Simulation summary

When orthorhombic Hf3 N5 Ti1 V1 (space group Imm2) (-1% [010] uniaxial strain) is calculated with DFT (PBE) (remark: doubtful), the lattice constant a is 3.137 Å, the lattice constant b is 4.380 Å, the lattice constant c is 15.64 Å, the density is 10.88 g/cm³, the mean distance to the nearest neighbour is 2.188 Å and the shortest distance from Hf to its first shell of neighbours is 2.184 Å.
We ran DFT-LDA on hexagonal barium hydride and found that its mean electronic relative permittivity is 5.509.
When cubic In1 Li2 Pb1 (space group Fm-3m) is calculated with DFT (PBEsol), the lowest optical phonon at the zone centre (negative if imaginary) is 70.57 cm⁻¹.
We ran DFT (PBEsol) on tetragonal Al1 C2 Ga2 (space group I4/mmm) and found that its density is 5.293 g/cm³, its mean distance to the nearest neighbour is 2.048 Å, its lattice constant a is 3.084 Å, its lattice constant c is 12.56 Å and its mean distance from the Al site to its 2 nearest neighbours is 1.956 Å.
When WCrTe4 (space group P-6m2) (-2.4% biaxial strain in the (0001) plane) is calculated with rev-vdW-DF2 (remark: doubtful: the cells may be in different spin or electronic states, so their differences needn't come from the stated change), the volume is 24.6 Å³ per atom.
Experimentally, HfTiO4 (orthorhombic alpha-PbO2 type, disordered, Pbcn) has a formation enthalpy of -2034 kJ/mol (powder, 298 K, oxide-melt solution calorimetry with tabulated oxide enthalpies). When HfTiO4 (space group Pmmm) is calculated with DFT (PBEsol), the formation energy is -3.34 eV per atom.
We ran r2SCAN meta-GGA on cubic C4 Hf1 Ta3 (space group Pm-3m) and found that its bulk modulus is 313 GPa.
When trigonal C5 Pb2 Si3 (space group P3m1) is calculated with PW91 (remark: doubtful: it includes the strain energy of another functional's geometry), the formation energy is 0.68 eV per atom.